First-principles data

We ran hybrid DFT (HSE06) on CN [Pnnm, orthorhombic] (external pressure of 16 GPa) and found that its calculated smallest direct gap is 6.315 eV and its hole mass (harmonic mean over directions) is 0.649 m_e.
When ordered SbGaS1.5Te1.5 [R3m, rhombohedral] is calculated with vdW-DF-cx, the density of states within about 0.2 eV of the Fermi level is 0.094 states/eV per atom.
When Sr2Pd3O5 [Cmmm, orthorhombic] (external pressure of 15 GPa) is calculated with OFR2 (remark: doubtful), the density of states within about 0.2 eV of the Fermi level is 0.582 states/eV per atom.
We ran HSE06+D3 on H5NCl2 [Imm2, orthorhombic] and found that its calculated smallest direct gap is 6.832 eV.
When hcp Cu ((0001) biaxial strain, ε∥ = +4.5%, ε⊥ = 0) is calculated with DFT (PBEsol) (remark: without LO-TO splitting), the highest zone-center phonon is 228 cm-1.
We ran hybrid DFT (HSE06) on W2RuPt9 [P4/mmm, tetragonal] and found that its formation energy is -0.07 eV/atom.
When Hf3C2N [P-3m1, trigonal] is calculated with hybrid DFT (HSE06), the elastic constant C33 is 520.8 GPa, the elastic constant C44 is 205.9 GPa, the Poisson's ratio (Hill average) is 0.187, the longitudinal speed of sound in a polycrystal is 6.388 km/s, the transverse speed of sound in a polycrystal is 3.963 km/s and the elastic Debye temperature is 564.8 K.
We ran DFT (PBEsol) on Mg5ZnS4TeSe [Pm, monoclinic] and found that its formation energy is -1.16 eV/atom.
When CoPtNi [P3m1, trigonal] (-1.5% (11-20) biaxial strain) is calculated with DFT (PBEsol), the magnetic moment is 0.91 μB/atom.
When Hf2NbVN4 [Cm] is calculated with DFT (r2SCAN), the volume is 10.9 Å³/atom.
We ran rVV10 on Ni2CuS6 [C2/m] and found that its lowest optical phonon at the zone centre (negative if imaginary) is 49.30 cm⁻¹.
When Zr3GeO8 [I-42m] (at 1.5 GPa) is calculated with DFT (PBEsol), the calculated band gap is 4.05 eV.
When CrB3 [R-3m, rhombohedral] is calculated with DFT (r2SCAN), the formation energy is -0.23 eV/atom.
We ran hybrid DFT (HSE06) on Y5P4S [Immm, orthorhombic] and found that its volume is 22.4 Å³/atom.
When MoGaO2 [R-3m, rhombohedral] is calculated with PET-MAD-S 1.6 (machine-learned potential), the lowest optical phonon at the zone centre (negative if imaginary) is 118.0 cm⁻¹.
When SnMoS4 [Cm, monoclinic] is calculated with SevenNet-0 (machine-learned potential) (remark: doubtful: it includes the strain energy of another functional's geometry), the formation energy is -0.42 eV/atom.
When ordered ZnGeP0.5As1.5 [P1, triclinic] (+1% [100] uniaxial strain) is calculated with DFT (r2SCAN), the lattice constant a is 6.908 Å, the lattice constant b is 6.866 Å, the lattice constant c is 7.917 Å, the density is 5.001 g/cm³, the mean distance to the nearest neighbour is 2.383 Å and the shortest distance from As to its first shell of neighbours is 2.376 Å.
When ordered Mg0.4Cd0.6S0.6Se0.4 [Imm2, orthorhombic] (-0.5% [001] uniaxial strain) is calculated with DFT (r2SCAN), the hole mass (harmonic mean over directions) is 0.541 m_e, the energy relative to the unstrained cell is 0.064 meV/atom and the uniaxial stress, positive in tension is -0.124 GPa.
We ran DFT (r2SCAN) on ordered Hf0.75Zr0.25O2 [P-4m2, tetragonal] (-2% (001) biaxial strain) and found that its calculated smallest direct gap is 5.104 eV.
As measured, SnC2N2S2 (P-1) has an optical gap of 3.37 eV (powder, diffuse reflectance). We ran rev-vdW-DF2 on SnC2N2S2 [P-1, triclinic] and found that its calculated smallest direct gap is 2.404 eV.
When SbSeBr (SbSI type, Pnma) is measured, the band gap is 1.84 eV. We ran HSE06+D3(BJ) on SbSeBr [P63mc] and found that its calculated band gap is 1.38 eV.
When CaNi4O8 [R-3m, rhombohedral] is calculated with DFT (PBEsol), the magnetic moment is 0.14 μB/atom.
When WGe [P4/nmm, tetragonal] is calculated with DFT (PBEsol), the density of states within about 0.2 eV of the Fermi level is 0.196 states/eV per atom, the mean Fermi velocity is 4.571 10⁵ m/s, the Poisson's ratio (Hill average) is 0.222, the longitudinal speed of sound in a polycrystal is 5.439 km/s, the transverse speed of sound in a polycrystal is 3.249 km/s and the elastic Debye temperature is 433.5 K.
We ran HSE06+D3(BJ) on CS2 [Pnma] (at 1.5 GPa) and found that its volume is 22.3 Å³/atom.
When TaSi2C3 [P3m1, trigonal] is calculated with DFT (r2SCAN), the density of states within about 0.2 eV of the Fermi level is 0.433 states/eV per atom.
When Mn5Pt [C2/m, monoclinic] is calculated with DFT (PBEsol) (remark: doubtful), the volume is 11.7 Å³/atom.
When PbHgTe2 [P4/mmm, tetragonal] is calculated with PET-OMat-S (machine-learned potential), the lowest optical phonon at the zone centre (negative if imaginary) is -51.01 cm⁻¹.
We ran WC on B1 YSb and found that its Poisson's ratio (Hill average) is 0.259, its longitudinal speed of sound in a polycrystal is 4.383 km/s, its transverse speed of sound in a polycrystal is 2.501 km/s and its elastic Debye temperature is 270.4 K.
When LuLi4 [I4/m, tetragonal] is calculated with PET-OMAD-S (machine-learned potential), the elastic constant C44 is 8.59 GPa, the Poisson's ratio (Hill average) is 0.275, the longitudinal speed of sound in a polycrystal is 3.107 km/s, the transverse speed of sound in a polycrystal is 1.732 km/s and the elastic Debye temperature is 207.0 K.
When AgPtAu6 [I4/mmm] (+2.25% biaxial strain in the (110) plane) is calculated with OFR2 (remark: doubtful), the density of states within about 0.2 eV of the Fermi level is 0.307 states/eV per atom.
When Pb2MnWO6 [Fm-3m, cubic] is calculated with CHGNet 0.3.0 (machine-learned potential) (remark: without LO-TO splitting), the highest zone-center phonon is 810 cm-1.
We ran DFT (PBEsol) on HgMoO4 [P2/c] and found that its formation energy is -1.48 eV/atom.